{"formula": "ZrSn3Se8", "sg": "P-3m1", "case": "two-dimensional crystal, 2-layer stack", "xc": "HSE06", "VBM depth below vacuum [eV]": 6.52}
{"formula": "karrooite (magnesium dititanate)", "measured": "volume 11.37 Å³/atom (diffraction)", "xc": "PBEsol", "V/N [Å^3/atom]": 11.3}
{"formula": "greenockite (cadmium monosulfide)", "case": "Cd-site Au (Au_Cd), sublattice concentration 1/18", "xc": "r2SCAN+rVV10", "net spin magnetization integrated over the cell [μB]": 1, "max. atomic spin moment ms [μB]": 0.236}
{"formula": "shandite-type Rh3Pb2Se2", "case": "Pb-site Al (Al_Pb) (6-fold site), sublattice concentration 1/8", "xc": "LDA", "N(E) within ~0.4 eV of EF [states/eV per atom]": 0.470}
{"formula": "SnGe4SeTe4", "sg": "R3m", "case": "(11-20) surface, 8.4 Å film", "xc": "HSE03", "VBM depth below vacuum [eV]": 5.01}
{"formula": "α-cristobalite germanium(IV) oxide(001) surface", "sg": "P4_12_12", "case": "d_slab = 10.8 Å", "measured": "bulk GeO2 (rutile, P42/mnm): band gap 4.68 eV (10 K, optical absorption)", "xc": "HSE06@PBE", "calculated band-gap energy [eV]": 4.13}
{"formula": "MoSi2C3(010) surface", "sg": "Imm2", "case": "d_slab = 14.5 Å", "xc": "LDA", "calculated band-gap energy [eV]": 0.00}
{"formula": "carborundum (SiC)", "sg": "P6_3/mmc", "xc": "PBE", "N(E) within ~0.4 eV of EF [states/eV per atom]": 0.097}
{"formula": "SrCd2P2", "sg": "C2/m", "xc": "r2SCAN", "highest Γ-point phonon frequency of the simulation cell [cm^-1]": 288.1}
{"formula": "B2 TiCo(110) surface", "case": "d_slab = 6.3 Å", "xc": "SevenNet-l3i5 (machine-learned potential)", "surface energy σ [J/m2]": 1.42}
{"formula": "3R-molybdenum(IV) selenide", "sg": "R3m", "case": "two-dimensional crystal, 4-layer stack", "measured": "bulk MoSe2 (P63/mmc): smallest direct gap 1.55 eV (single crystal, 300 K, A exciton transition energy, exciton binding not added, piezoreflectance)", "xc": "HSE06@PBE", "calculated minimum direct energy gap [eV]": 1.787}
{"formula": "titanium (Ti)", "case": "thin (0001)-oriented layer, thickness ≈ 12 Å, Nb substituted for the outermost Ti", "xc": "PBE", "N(E) within ~0.2 eV of EF [states/eV per atom]": 1.009}